DFT results

| crystal | space group | case | functional | result | lab value |
|---|---|---|---|---|---|
| monoclinic strontium chromate | - | barium at the strontium position, 1 of 4 replaced | PBEsol | cell parameter a 6.783 Å; unit-cell edge length b 7.449 Å; c lattice constant 8.633 Å; avg. dopant–NN distance (9 neighbors) 2.756 Å; relative change in volume per atom 3.591 % | - |
| Nb$_4$PbCaBa$_2$O$_{12}$ | Fmmm | - | r²SCAN | cell parameter a 8.134 Å; unit-cell edge length b 8.134 Å; c lattice constant 16.23 Å | - |
| AlTa$_2$TiC$_2$ | P3m1 | - | PBEsol | cell parameter a 3.084 Å; c lattice constant 18.71 Å | - |
| AuInO2 | R-3m | N substituting for O, 12.5% N | r²SCAN | cell parameter a 3.311 Å; c lattice constant 18.65 Å; avg. dopant–NN distance (4 neighbors) 2.123 Å; relative change in volume per atom -0.395 % | - |
| LiFeP | P4/nmm | Mo substituting for Fe, 1 in 8 | PBEsol | cell parameter a 3.671 Å; c lattice constant 5.981 Å; avg. dopant–NN distance (4 neighbors) 2.357 Å; relative change in volume per atom 2.567 % | - |
| zincblende Si$_{0.5}$Ge$_{0.5}$ | - | aluminum at the silicon position, 1 of 16 replaced | PBEsol | cell parameter a 5.550 Å; avg. dopant–NN distance (4 neighbors) 2.447 Å; relative change in volume per atom 0.619 % | - |
| Y$_2$Si$_3$N$_4$O$_3$ melilite | - | germanium at the silicon position (next to 4 N), 1 of 12 replaced | PBE | cell parameter a 7.674 Å; c lattice constant 4.948 Å; avg. dopant–NN distance (4 neighbors) 1.846 Å; relative change in volume per atom 1.009 % | - |
| A15 Cr3Pt | Pm-3n | - | PBEsol | cell parameter a 4.614 Å | a = 4.712 Å (diffraction) |
| wurtzite ZnS | P63mc | under -0.5% of biaxial strain in the (0001) plane | PBE | cell parameter a 3.827 Å; c lattice constant 6.316 Å | unstrained ZnS (hexagonal, P63mc): a = 3.822, c = 6.259 Å |
| CsCl-type iron monoaluminide | - | - | PBE | cell parameter a 2.882 Å; calculated density 5.743 g/cm3; average distance from each atom to its closest neighbor 2.496 Å; shortest interatomic distance 2.496 Å | a = 2.909 Å (CsCl type), density = 5.56 g/cm³ |
| ordered InP$_{0.5}$As$_{0.25}$Sb$_{0.25}$ | P1 | - | PBEsol | cell parameter a 4.295 Å; unit-cell edge length b 7.472 Å; c lattice constant 7.474 Å; calculated density 5.266 g/cm3; average distance from each atom to its closest neighbor 2.593 Å; average distance between Sb and its 4 nearest neighbours 2.766 Å | - |
| AlN | - | Si substituting for Al in a sheet, 1 in 16 | LDA | cell parameter a 3.090 Å; thickness between the outermost atoms 0.000 Å; avg. dopant–NN distance (3 neighbors) 1.683 Å; change in the in-plane area per atom -0.541 % | - |
| PbTaPCl | P3m1 | - | PBE+D3(BJ) | cell parameter a 3.310 Å; c lattice constant 9.506 Å; calculated density 8.370 g/cm3; average distance from each atom to its closest neighbor 2.540 Å; mean interlayer distance 9.506 Å | - |
| ordered BiAl0.5Ga0.5O3 | No. 146 | - | PBEsol | cell parameter a 5.439 Å; c lattice constant 13.44 Å; calculated density 8.838 g/cm3; average distance from each atom to its closest neighbor 1.997 Å; average distance between Bi and its 6 nearest neighbours 2.398 Å | - |
| HfZr3C4 | Pm-3m | - | PBEsol | cell parameter a 4.655 Å | - |
| NbTaHfC$_3$ | I4mm | - | PBE | cell parameter a 3.206 Å; c lattice constant 13.58 Å | - |
| ordered In$_{0.75}$Ga$_{0.25}$P | R3m | - | PBEsol | cell parameter a 4.080 Å; c lattice constant 40.07 Å | - |
| W$_3$S$_4$Se$_2$ | Cm | chlorine at the sulfur position (site 1 of 4), x_Cl = 8.33% | PBE+D3(BJ) | cell parameter a 12.53 Å; unit-cell edge length b 3.189 Å; c lattice constant 9.628 Å; avg. dopant–NN distance (3 neighbors) 2.487 Å; relative change in volume per atom -0.006 % | - |
| In$_2$GaP$_2$Bi | P3m1 | selenium at the phosphorus position (next to 1 Ga and 3 In), doped with 12.5% selenium, biaxially strained by -1% in the ordered crystal's own (0001) plane | PBEsol | cell parameter a 4.213 Å; c lattice constant 10.64 Å; avg. dopant–NN distance (4 neighbors) 2.676 Å; relative change in volume per atom 1.339 % | - |
| AlSc$_2$N$_3$ | Immm | - | PBE | cell parameter a 3.085 Å; unit-cell edge length b 4.466 Å; c lattice constant 9.237 Å; calculated density 4.147 g/cm3; average distance from each atom to its closest neighbor 2.141 Å; shortest interatomic distance 2.106 Å | - |
| galena (PbS) | Fm-3m | Se substituting for S, 1 in 16 | PBE | cell parameter a 6.023 Å; avg. dopant–NN distance (6 neighbors) 3.057 Å; relative change in volume per atom 0.676 % | - |
| CsCl-type LaHg | Pm-3m | Sc substituting for La, 1 in 16 | PBE | cell parameter a 3.894 Å; avg. dopant–NN distance (8 neighbors) 3.207 Å; relative change in volume per atom -1.528 % | - |
| WTaS$_3$Se | P3m1 | arsenic at the selenium position, 1 of 4 replaced | PBE+D3(BJ) | cell parameter a 3.262 Å; c lattice constant 12.10 Å; avg. dopant–NN distance (3 neighbors) 2.565 Å; relative change in volume per atom -0.409 % | - |
| SiGe2N4 | P21/m | Ga substituting for Si, 1 in 4 | PBE | cell parameter a 8.019 Å; unit-cell edge length b 3.067 Å; c lattice constant 8.049 Å; avg. dopant–NN distance (4 neighbors) 1.902 Å; relative change in volume per atom 2.435 % | - |